With hybrid DFT (HSE06), we obtain for Hg4Mg3Se2Te5 (R3m, #160) an a-axis length of 4.524 Å, a length of lattice vector c of 77.08 Å, a ρ_calc of 6.095 g/cm3, a mean nearest-neighbour (NN) spacing of 2.737 Å, a minimum first-shell distance around Te of 2.776 Å and a longest Te–neighbour distance in the first coordination sphere of 2.843 Å.
With HSE06+D3, we obtain for Br3Se (Cm, #8) an a-axis length of 6.872 Å, a b-axis length of 11.70 Å, a length of lattice vector c of 7.316 Å, a ρ_calc of 3.873 g/cm3, a mean nearest-neighbour (NN) spacing of 2.457 Å and a cell angle beta (conventional cell) of 111.7 degrees.
With DFT (r2SCAN), we obtain for Al7As7InP (Cm, #8) ((100)-plane biaxial strain: +1.5%) an a-axis length of 13.29 Å, a b-axis length of 4.090 Å, a length of lattice vector c of 14.17 Å, a ρ_calc of 3.763 g/cm3, a mean nearest-neighbour (NN) spacing of 2.459 Å and a minimum first-shell distance around P of 2.410 Å.
Experiment gives C8H7Cl4N2O2 (P21/m) a = 3.793, b = 16.716, c = 8.855 Å (single crystal, 100 K, single-crystal X-ray diffraction, on the paper's own axes). Calculations on C8H7Cl4N2O2 (P21/m) (at 1.5 GPa) with r2SCAN+D3(BJ) yield an a-axis length of 3.636 Å, a b-axis length of 16.28 Å, a length of lattice vector c of 8.600 Å, a ρ_calc of 2.033 g/cm3, a mean nearest-neighbour (NN) spacing of 1.267 Å and a minimum first-shell distance around H of 1.015 Å.
Calculations on MoTe4V (P-3m1, #164) ((0001)-plane biaxial strain: +2%) with r2SCAN+rVV10 yield an a-axis length of 3.649 Å, a length of lattice vector c of 27.74 Å, a ρ_calc of 6.826 g/cm3, a mean nearest-neighbour (NN) spacing of 2.732 Å, a minimum first-shell distance around Mo of 2.745 Å and a longest Mo–neighbour distance in the first coordination sphere of 2.745 Å.
Calculations on S3SeWZr (Pm, #6) (+1.5% uniaxial strain parallel to [001]) with r2SCAN+rVV10 yield an a-axis length of 5.970 Å, a b-axis length of 3.431 Å, a length of lattice vector c of 6.092 Å, a ρ_calc of 5.992 g/cm3, a mean nearest-neighbour (NN) spacing of 2.479 Å and a minimum first-shell distance around W of 2.440 Å.
With HSE06+D3, we obtain for C6H10O6 (C2, #5) an a-axis length of 14.78 Å, a b-axis length of 4.201 Å, a length of lattice vector c of 6.999 Å, a ρ_calc of 1.537 g/cm3, a mean nearest-neighbour (NN) spacing of 1.130 Å and a cell angle beta (conventional cell) of 117.6 degrees.
Calculations on CuIn3Sb2Te2 (P-4m2, #115) with DFT (r2SCAN) yield an a-axis length of 4.547 Å, a length of lattice vector c of 12.68 Å, a ρ_calc of 5.742 g/cm3 and a mean nearest-neighbour (NN) spacing of 2.741 Å.
With DFT (r2SCAN), we obtain for WTi2Al3 (Amm2) (+1.2% uniaxial strain along [001]) an a-axis length of 4.027 Å, a b-axis length of 3.721 Å, a length of lattice vector c of 12.56 Å, a ρ_calc of 6.360 g/cm3, a mean nearest-neighbour (NN) spacing of 2.742 Å and a minimum first-shell distance around W of 2.742 Å.
With DFT (r2SCAN), we obtain for Co4Ga3V (I4/mmm, #139) an a-axis length of 4.036 Å, a length of lattice vector c of 11.45 Å, a ρ_calc of 8.832 g/cm3 and a mean nearest-neighbour (NN) spacing of 2.463 Å.
Calculations on LaYbSe2S (Cmc21) (+1.5% uniaxial strain along [010]) with hybrid DFT (HSE06) yield an a-axis length of 3.971 Å, a b-axis length of 13.08 Å, a length of lattice vector c of 9.953 Å, a ρ_calc of 6.448 g/cm3, a mean nearest-neighbour (NN) spacing of 2.785 Å and a minimum first-shell distance around Se of 2.728 Å.
Calculations on Rb3NbSe3Te (R3m) with hybrid DFT (HSE06) yield an a-axis length of 11.40 Å, a length of lattice vector c of 8.225 Å, a ρ_calc of 3.844 g/cm3 and a mean nearest-neighbour (NN) spacing of 2.831 Å.
Calculations on In5GaAs2Sb4 (Pm) (-0.5% uniaxial strain along [010]) with DFT (r2SCAN) yield an a-axis length of 7.136 Å, a b-axis length of 4.063 Å, a length of lattice vector c of 10.66 Å, a ρ_calc of 6.883 g/cm3, a mean nearest-neighbour (NN) spacing of 2.875 Å and a minimum first-shell distance around Sb of 2.949 Å.
Calculations on CdCu3Mg2Y3 (Amm2, #38) ((001)-plane biaxial strain: -0.75%) with DFT (r2SCAN) yield an a-axis length of 3.916 Å, a b-axis length of 12.80 Å, a length of lattice vector c of 7.499 Å, a ρ_calc of 5.463 g/cm3, a mean nearest-neighbour (NN) spacing of 2.808 Å and a minimum first-shell distance around Y of 2.971 Å.
Calculations on Al5Fe4Ni (P4/mmm, #123) with DFT (PBEsol) yield an a-axis length of 2.856 Å, a length of lattice vector c of 14.14 Å, a ρ_calc of 6.001 g/cm3 and a mean nearest-neighbour (NN) spacing of 2.456 Å.
Calculations on TaW3 (Immm, #71) ((100)-plane biaxial strain: +1.5%) with DFT (r2SCAN) yield an a-axis length of 3.164 Å, a b-axis length of 4.587 Å, a length of lattice vector c of 9.202 Å, a ρ_calc of 18.21 g/cm3, a mean nearest-neighbour (NN) spacing of 2.770 Å and a minimum first-shell distance around W of 2.764 Å.